DFT results

CoIr3Ge2Si2 (space group P4mm) by DFT (PBEsol) -> density 12.59 g/cm³, mean distance to the nearest neighbour 2.428 Å, lattice constant a 4.604 Å, lattice constant c 5.208 Å, mean distance from the Ir site to its 10 nearest neighbours 2.695 Å
La3AlO6 (space group R-3) by DFT (PBE) -> density 5.764 g/cm³, mean distance to the nearest neighbour 2.121 Å, lattice constant a 9.866 Å, lattice constant c 11.07 Å, mean distance from the Al site to its 6 nearest neighbours 2.014 Å
Sc3AlO6 (space group R3) by MACE-MPA-0 (machine-learned potential) -> elastic constant C44 90.74 GPa, Poisson's ratio (Hill average) 0.284, longitudinal speed of sound in a polycrystal 8.767 km/s, transverse speed of sound in a polycrystal 4.816 km/s, elastic Debye temperature 717.4 K
fcc palladium, P = 5 GPa by SevenNet-l3i5 (machine-learned potential) -> volume 15.0 Å³ per atom [measured: Pd (Fm-3m) at ambient pressure: volume 14.75 Å³/atom (diffraction)]
NiIn3 (space group P63/mmc) by DFT (LDA) -> volume 22.1 Å³ per atom
Sc2TaVO8 (space group I-4), +1.5% biaxial strain in the (001) plane by PBE0+D3(BJ)-ATM -> calculated band gap 4.76 eV
Mo2S3Se, sheet, -0.75% uniaxial strain along a shortest lattice vector by SCAN (remark: doubtful) -> hole mass (harmonic mean over directions) 3.135 m_e
ordered Sn0.125Si0.875 (space group Pm), (100) biaxial strain, ε = +0.75% by DFT (PBE) (remark: without LO-TO splitting) -> highest zone-center phonon frequency 482 cm⁻¹